Simulation summary

Crystal & Symmetry & System & Functional & Remark & Result & expt. \\
\hline
IrAl$_{5}$ & #167 & cell parameters taken from CoAl$_{5}$ & GGA-PBEsol & - & mean nearest-neighbor separation 2.676 Å; average distance from the Ir site to its 12 nearest neighbors 2.717 Å & - \\
Ga$_{5}$AlSb$_{6}$ & #146 & - & GGA-PBEsol & doubtful: the gap is so narrow that the bands may be crossed or inverted & calculated band gap 0.08 eV & - \\
L12 TaCo3 & Pm-3m & at 3 GPa & GGA-PBE & - & volume per atom 11.9 Å3/atom & TaCo3 (Pm-3m) at ambient pressure: volume = 12.36 Å³/atom (diffraction) \\
WGeC$_{2}$ & #156 & - & PET-OMat-S (machine-learned potential) & - & C$_{44}$ 46.58 GPa & - \\
rutile titanium dioxide & - & - & GW (G0W0@PBE) & - & calculated band gap 3.16 eV & band gap = 3.0 eV (rutile, direct) \\
SiTi & Fm-3m & -1.5% biaxial strain in the (001) plane, other dimensions held & GGA-PBEsol & without LO-TO splitting & highest Γ-point phonon frequency 433 cm-1 & - \\
Hg3S2Se & P3m1 & - & GGA-PBE & - & a-axis length 4.301 Å; unit cell dimension c 10.56 Å; density ρ 7.309 g/cm3; mean nearest-neighbor separation 2.612 Å; shortest bond length from Hg to its first coordination sphere 2.584 Å; longest Hg–neighbour distance in the first coordination sphere 2.709 Å & - \\
ordered Sc$_{0.875}$In$_{0.125}$N & #12 & ε_[010] = +2.25%, uniaxial & LDA & - & directionally averaged hole effective mass (harmonic mean) 0.385 m_e & - \\
vanadyl phosphate & #12 & strained +1.5% in shear between [010] and [100] & PET-OMAD-S (machine-learned potential) & - & elastic strain energy 0.054 meV atom⁻¹; shear stress component 0.080 GPa & - \\
LiCrAsCl & P3m1 & - & GGA-PBE & - & volume per atom 18.1 Å3/atom & - \\
sodium aluminum hydride & #88 & - & GW (G0W0@PBE) & - & calculated band gap 7.13 eV & - \\
boron arsenide & #194 & uniaxial ε_[11-20] = +4.5%, ε$_{⊥}$ = 0 & vdW-DF & - & calculated band gap 0.35 eV & unstrained BAs (cubic (zinc blende), F-43m): band gap = 1.82 eV (single crystal, 300 K, UV-visible absorption) \\